Computed values

Within r²SCAN, Mn2Fe3Al4 (I4/mmm) is found to have a theoretical E_gap of 0.00 eV.
tetragonal VNbMg30O32 (P4/mmm, no. 123) was studied in r2SCAN+U, where its theoretical E_gap equals 1.46 eV.
2H-BaNiO3 (P63/mmc) was studied in r²SCAN, where its theoretical E_gap equals 1.66 eV.
rhombohedral BiYCa2O6 (R3, no. 146) was studied in r²SCAN, where its theoretical E_gap equals 2.78 eV.
Within HSE06, triclinic TiZrCa2Ge2O10 (P-1, no. 2) is found to have a theoretical E_gap of 4.93 eV.
In3CrF6 (R-3) was studied in r2SCAN+U, where its theoretical E_gap equals 1.51 eV.
C40 CrSi2 (P6222, no. 180) was studied in HSE06, where its theoretical E_gap equals 1.38 eV. As measured, CrSi2 (P6222) has a band gap of 0.3 eV (approximate).
Within r2SCAN+U, V2O3 (C2/c) is found to have a theoretical E_gap of 0.77 eV. Experimentally, V2O3 (C2/c) has a band gap of 0.6 eV (at an unstated temperature).
Within HSE06, monoclinic Ca5P8 (C2/m, no. 12) is found to have a theoretical E_gap of 1.88 eV.
Within rev-vdW-DF2, triclinic KCl5 (P-1, no. 2) is found to have a theoretical E_gap of 1.87 eV.
Within DD-r2SCANH with spin-orbit coupling, Cu2BeSnSe4 (I-4) is found to have a theoretical E_gap of 0.96 eV.
orthorhombic ZnBaOSe (Cmcm, no. 63) was studied in HSE06, where its theoretical E_gap equals 3.00 eV.
trigonal GaAlP2O8 (P3121, no. 152) was studied in HSE06, where its theoretical E_gap equals 7.10 eV.
triclinic SrAs2S4 (P1, no. 1) was studied in HSE06, where its theoretical E_gap equals 2.17 eV.
Within HSE06, monoclinic VGa4O8 (C2/m, no. 12) is found to have a theoretical E_gap of 3.17 eV.
orthorhombic Bi2ClF5 (Immm, no. 71) was studied in an optimally tuned hybrid with spin-orbit coupling, where its theoretical E_gap equals 5.30 eV.
Within r²SCAN, hexagonal Mg3Ca4H14 (P-62m, no. 189) is found to have a theoretical E_gap of 3.61 eV.
orthorhombic Pd2CoRb2S4 (Fmmm, no. 69) was studied in HSE06, where its theoretical E_gap equals 1.98 eV.
monoclinic TeSe3O9 (Cc, no. 9) was studied in HSE06, where its theoretical E_gap equals 3.66 eV.
orthorhombic Ni2Sc3Si3 (Cmcm, no. 63) was studied in r²SCAN, where its theoretical E_gap equals 0.00 eV.
LaZrTa3O11 (P6322) (start: HSE06) was studied in GW (G0W0@HSE06), where its theoretical E_gap equals 6.05 eV.
Within r²SCAN, Heusler InZrNi2 is found to have a theoretical E_gap of 0.00 eV.
monoclinic Be2MgH6 (C2/c, no. 15) was studied in r2SCAN+rVV10, where its theoretical E_gap equals 5.21 eV.
rhombohedral ordered Mg0.8Hg0.2S (R3m, no. 160) was studied in r²SCAN, where its theoretical E_gap equals 1.72 eV.
Within r²SCAN, tetragonal CuMgAs (P4/nmm, no. 129) is found to have a theoretical E_gap of 0.11 eV.
Within r²SCAN, cubic ordered Ba0.5Sr0.5O (Fd-3m, no. 227) is found to have a theoretical E_gap of 2.89 eV.
Within HSE06, cubic Al2MgS4 (Fd-3m, no. 227) is found to have a theoretical E_gap of 3.49 eV. Experimentally, Al2MgS4 (Pnma) has a band gap of 4.14 eV (single crystal, 300 K, optical energy gap).
Within HSE06, orthorhombic Ca4N2S (Cmcm, no. 63) is found to have a theoretical E_gap of 1.91 eV.
Within HSE06, cubic antiperovskite Ca3PN is found to have a theoretical E_gap of 1.61 eV.
Within HSE06, ZnBeGe2N4 (I-42m) is found to have a theoretical E_gap of 3.62 eV.
Within HSE06, monoclinic NdSb3Te6 (P21/m, no. 11) (remark: 4f levels left out) is found to have a theoretical E_gap of 0.76 eV.
cubic BiIrTh (F-43m, no. 216) was studied in HSE06, where its theoretical E_gap equals 0.00 eV.